Computed values

Compound & Symmetry & Functional & Remark & Result & measured \\
\hline
manganese tantalate & P4$_{2}$/mnm & HSE & - & maximum magnitude of the atomic-sphere moment μ(Mn) 4.22 μB & - \\
AgBr$_{2}$Cl$_{6}$ & C2/c & HSE & - & maximum magnitude of the atomic-sphere moment μ(Ag) 0.39 μB; maximum magnitude of the atomic-sphere moment μ(Cl) 0.13 μB & - \\
ErNiO3 & P21/c & HSE & 4f moments left out & maximum magnitude of the atomic-sphere moment μ(Ni) 1.56 μB & - \\
Rb$_{2}$Nb$_{6}$VCl$_{18}$ & R$\bar{3}$ & HSE & - & maximum magnitude of the atomic-sphere moment μ(V) 2.56 μB & - \\
Cs2UBr5F & Cm, No. 8 & HSE & - & maximum magnitude of the atomic-sphere moment μ(U) 1.60 μB & - \\
Na2InVCl6 & P1 & HSE & - & maximum magnitude of the atomic-sphere moment μ(V) 1.76 μB & - \\
K5OsO6 & C2/m & HSE & - & maximum magnitude of the atomic-sphere moment μ(Os) 0.42 μB & - \\
NaMnPdO4 & Imma & HSE & - & maximum magnitude of the atomic-sphere moment μ(Mn) 3.40 μB & - \\
CaAgW2O8 & P-1 & HSE & - & maximum magnitude of the atomic-sphere moment μ(Ag) 0.49 μB & - \\
Na$_{4}$NiF$_{6}$ & R$\bar{3}$c & HSE & - & maximum magnitude of the atomic-sphere moment μ(Ni) 1.74 μB & - \\
RbVBr$_{3}$ & P$\bar{3}$c1 & HSE & - & maximum magnitude of the atomic-sphere moment μ(V) 2.54 μB & RbVBr3 (P63cm): ordered moment = 1.53 μB (for V, neutron diffraction) \\
RaLa2Cr2TiO9 & Cmmm & HSE & - & maximum magnitude of the atomic-sphere moment μ(Cr) 2.38 μB & - \\
Cs$_{2}$Cu$_{3}$CoF$_{12}$ & C2/m & HSE & - & maximum magnitude of the atomic-sphere moment μ(Co) 3.15 μB; maximum magnitude of the atomic-sphere moment μ(Cu) 1.14 μB; maximum magnitude of the atomic-sphere moment μ(F) 0.15 μB & - \\
Ag$_{2}$CrF$_{7}$ & C2/c & HSE & - & maximum magnitude of the atomic-sphere moment μ(Cr) 1.72 μB; maximum magnitude of the atomic-sphere moment μ(Ag) 0.34 μB; maximum magnitude of the atomic-sphere moment μ(F) 0.16 μB & - \\
Na5PbO5 & C2/m & HSE & - & maximum magnitude of the atomic-sphere moment μ(O) 0.30 μB & - \\
Ni6OF11 & Cm & HSE & - & maximum magnitude of the atomic-sphere moment μ(Ni) 1.80 μB; maximum magnitude of the atomic-sphere moment μ(O) 0.81 μB & - \\
Ba$_{3}$La$_{3}$Cu$_{6}$O$_{14}$ & Fmm2 & HSE & - & maximum magnitude of the atomic-sphere moment μ(Cu) 0.68 μB & - \\
triclinic nickel metavanadate & - & HSE & - & maximum magnitude of the atomic-sphere moment μ(Ni) 1.69 μB & - \\
Sr$_{2}$MnPaO$_{6}$ & I4/mmm & HSE & - & maximum magnitude of the atomic-sphere moment μ(Mn) 3.30 μB & - \\
InUBr$_{5}$ & C2/c & HSE & - & maximum magnitude of the atomic-sphere moment μ(U) 1.94 μB & - \\
NaBiCu$_{2}$F$_{8}$ & I422 & HSE & - & maximum magnitude of the atomic-sphere moment μ(Cu) 0.81 μB & - \\
NaCoF$_{4}$ & P2$_{1}$/c & HSE & - & maximum magnitude of the atomic-sphere moment μ(Co) 3.15 μB; maximum magnitude of the atomic-sphere moment μ(F) 0.15 μB & - \\
BaMgRu$_{2}$O$_{8}$ & P$\bar{3}$ & HSE & - & maximum magnitude of the atomic-sphere moment μ(Ru) 0.84 μB; maximum magnitude of the atomic-sphere moment μ(O) 0.25 μB & - \\
La$_{2}$Ce$_{3}$AcN$_{6}$ & C2/m & HSE & - & maximum magnitude of the atomic-sphere moment μ(Ce) 0.83 μB & - \\
Ruddlesden-Popper K$_{3}$Mn$_{2}$F$_{7}$ & - & HSE & - & maximum magnitude of the atomic-sphere moment μ(Mn) 4.23 μB & - \\
Ag$_{4}$MgPd$_{3}$O$_{8}$ & C2/m & HSE & - & maximum magnitude of the atomic-sphere moment μ(Pd) 0.57 μB & - \\
MgVF4 & Cmmm & HSE & - & maximum magnitude of the atomic-sphere moment μ(V) 2.29 μB & - \\
CrTiF5 & C2/m, No. 12 & HSE & - & maximum magnitude of the atomic-sphere moment μ(Cr) 3.10 μB; maximum magnitude of the atomic-sphere moment μ(Ti) 0.72 μB & - \\
Rb$_{3}$SrNp$_{2}$O$_{9}$ & P$\bar{3}$m1 & HSE & - & maximum magnitude of the atomic-sphere moment μ(Np) 0.99 μB & - \\
Ba$_{2}$Co$_{4}$O$_{7}$Cl & P$\bar{1}$ & HSE & - & maximum magnitude of the atomic-sphere moment μ(Co) 2.67 μB; maximum magnitude of the atomic-sphere moment μ(O) 0.13 μB & - \\
MnAs$_{2}$O$_{4}$ & P4$_{2}$/mbc & HSE & - & maximum magnitude of the atomic-sphere moment μ(Mn) 4.18 μB & - \\
Ag$_{2}$Ru$_{2}$O$_{7}$ & C2/m & HSE & - & maximum magnitude of the atomic-sphere moment μ(Ru) 0.74 μB; maximum magnitude of the atomic-sphere moment μ(O) 0.18 μB & - \\